Calculated properties

compound; space group; system; theory; result; measured
ScCo2Sn; Fm-3m; -; r2SCAN meta-GGA; "density of electronic states g(E) within roughly 0.4 eV on either side of the Fermi level 0.494 states/eV per atom; spin polarization P close to the Fermi level 14.89 %; highest spin magnetic moment among all atomic sites 0.849 μB"; ordered moment = 0.55 μB (for Co, magnetization at 5 K)
Cs2PdCuCl6; I4/mmm, #139; -; HSE06 hybrid DFT; density of electronic states g(E) within roughly 0.4 eV on either side of the Fermi level 0.203 states/eV per atom; -
Hf4ZrCN4; I4mm, #107; O(N) (site 1 of 4), 1 in every 20 substituted; DFT (PBEsol); density of electronic states g(E) within roughly 0.4 eV on either side of the Fermi level 0.264 states/eV per atom; -
Mg4Co3RhSi2; Amm2, #38; -; r2SCAN meta-GGA; "density of electronic states g(E) within roughly 0.4 eV on either side of the Fermi level 0.514 states/eV per atom; mixing energy relative to Mg2Co2Si and Mg2Rh2Si in the P4/mbm structure 7.478 meV/atom"; -
Sr2Ir4ZnSn3; P-4m2; neutral Sr vacancy, 30-atom cell; HSE06 hybrid DFT; density of electronic states g(E) within roughly 0.4 eV on either side of the Fermi level 0.316 states/eV per atom; -
Ti3ZnN; P63/mmc; neutral N-on-Zn antisite, 30-atom cell; HSE06 hybrid DFT; density of electronic states g(E) within roughly 0.4 eV on either side of the Fermi level 0.329 states/eV per atom; -
Sr2Ca6IrPd; Fm-3m, #225; N(i)^{×}, 40-atom supercell; r2SCAN meta-GGA; density of electronic states g(E) within roughly 0.4 eV on either side of the Fermi level 0.658 states/eV per atom; -
K2PdNiH6; P-3m1, #164; Cu(Ni), 1 in every 6 substituted; MS-PBEl; density of electronic states g(E) within roughly 0.4 eV on either side of the Fermi level 0.104 states/eV per atom; -
Au3SnSb2; Fmmm, #69; -; DFT (PBEsol); "density of electronic states g(E) within roughly 0.4 eV on either side of the Fermi level 0.423 states/eV per atom; G_H 21.79 GPa; isotropic Young's modulus in the Voigt–Reuss–Hill (VRH) scheme 60.59 GPa; Poisson's ratio (Hill) 0.391; longitudinal sound speed in the polycrystalline material 3.225 km/s; isotropic aggregate V_S 1.367 km/s"; -
Rh3AuZn4; Pmmm, #47; Li(Zn) (next to 4 Au and 4 Rh), 1 in every 16 substituted; r²SCAN+rVV10; density of electronic states g(E) within roughly 0.4 eV on either side of the Fermi level 0.356 states/eV per atom; -
CaScNi2Al4; Amm2, #38; Na(Ca), 1 in every 4 substituted; r²SCAN+rVV10; density of electronic states g(E) within roughly 0.4 eV on either side of the Fermi level 0.452 states/eV per atom; -
Y6As5Bi; C2/m; -; optB88-vdW; density of electronic states g(E) within roughly 0.4 eV on either side of the Fermi level 0.138 states/eV per atom; -
Nb5C2; C2/c, #15; -; DFT (PBEsol); "density of electronic states g(E) within roughly 0.4 eV on either side of the Fermi level 0.641 states/eV per atom; G_H 76.62 GPa; isotropic Young's modulus in the Voigt–Reuss–Hill (VRH) scheme 206.5 GPa; Poisson's ratio (Hill) 0.347; longitudinal sound speed in the polycrystalline material 6.392 km/s; isotropic aggregate V_S 3.091 km/s"; -
Zr3Fe; Cmcm, #63; Ru(Fe), 1 in every 6 substituted; MS1; density of electronic states g(E) within roughly 0.4 eV on either side of the Fermi level 1.204 states/eV per atom; -
Ti7Nb3Ga3Sb3; P-62m, #189; V(Ti)^{×} (8-fold site), 32-atom supercell; MS0; density of electronic states g(E) within roughly 0.4 eV on either side of the Fermi level 0.812 states/eV per atom; -
Ni8P; I4/mmm, #139; Pt(Ni) (next to 11 Ni and 1 P), 1 in every 24 substituted; DFT (PBEsol); "density of electronic states g(E) within roughly 0.4 eV on either side of the Fermi level 1.342 states/eV per atom; spin polarization P close to the Fermi level -24.79 %; net μ_spin per cell 6.358 μB; highest spin magnetic moment among all atomic sites 0.370 μB"; -
La2Pd4BiSb3; P-4m2, #115; Sb(i)^{×}, 30-atom supercell; r²SCAN+D3(BJ)-ATM; density of electronic states g(E) within roughly 0.4 eV on either side of the Fermi level 0.410 states/eV per atom; -
SrIr2In9; P6/mmm, #191; V(In)^{×} (10-fold site), 36-atom supercell; DFT (PBEsol); density of electronic states g(E) within roughly 0.4 eV on either side of the Fermi level 0.292 states/eV per atom; -
Ge7Si2C3; Cm, #8; V(C)^{×} (site 2 of 3), 36-atom supercell; GFN1-xTB (tight binding); density of electronic states g(E) within roughly 0.4 eV on either side of the Fermi level 0.223 states/eV per atom; -
Mn3Cu3Se8; R-3m, #166; Fe(Cu) (4-fold site), 1 in every 6 substituted; DFT (PBEsol); "density of electronic states g(E) within roughly 0.4 eV on either side of the Fermi level 0.669 states/eV per atom; spin polarization P close to the Fermi level -20.19 %; net μ_spin per cell 17.2 μB; highest spin magnetic moment among all atomic sites 2.608 μB"; -
Hf6Zr2C3N5; Cm; -; SOGGA; density of electronic states g(E) within roughly 0.4 eV on either side of the Fermi level 0.248 states/eV per atom; -
TiV3C2P2; P3m1, #156; N(i)^{×}, 32-atom supercell; HSE06 hybrid DFT; density of electronic states g(E) within roughly 0.4 eV on either side of the Fermi level 0.314 states/eV per atom; -
Sr4Al2InPbBi8; Pmm2, #25; -; rSCAN; density of electronic states g(E) within roughly 0.4 eV on either side of the Fermi level 0.425 states/eV per atom; -
Ca2Cu3Zn; Fmmm, #69; La(Ca) (next to 10 Cu and 2 Zn), 1 in every 12 substituted; BEEF-vdW; density of electronic states g(E) within roughly 0.4 eV on either side of the Fermi level 0.508 states/eV per atom; -